r2SCAN+D3 predicts that BaLiB9O15 (R-3c) has a mean atomic volume of 11.4 Å3/atom. In experiments on BaLiB9O15 (R-3c), the volume is 11.37 Å³/atom (293 K, diffraction).

LDA predicts that SnZrS3 (Pnma) (remark: without LO-TO splitting) has a highest phonon wavenumber at q = 0 (without LO–TO splitting) of 336 cm⁻¹. As measured, it has a highest zone-centre phonon of 331.5 cm⁻¹ (single crystal, 5 K, Raman).

CAM-B3LYP gives K2Sn2S5 (C2/c) (on the r2SCAN+rVV10 structure) a theoretical bandgap energy of 4.95 eV. In the lab, it shows a band gap of 2.36 eV (monoclinic).

PBE+D3 predicts that cubic SnCs2Br6 has a theoretical minimum vertical gap between the valence and conduction bands of 1.26 eV.

LDA gives CuCrO2 (R-3m) (remark: in its own antiferromagnetic order) a net magnetic moment μ of 0.00 Bohr magnetons per atom.

LDA gives FeSi-type CoSi a B0 of 256 GPa. In experiments on it, the bulk modulus is 207 GPa.

revTPSS gives wurtzite GaN (remark: without LO-TO splitting) a highest phonon wavenumber at q = 0 (without LO–TO splitting) of 669 cm⁻¹. Experiment gives GaN (P63mc) a highest zone-centre phonon of 692 cm⁻¹ (300 K, inelastic x-ray scattering).

LAK gives Sn3Sc5 (P63/mcm) a lattice constant a of 8.514 Å and a length of lattice vector c of 6.137 Å. As measured, it has a = 8.35, c = 6.055 Å (diffraction).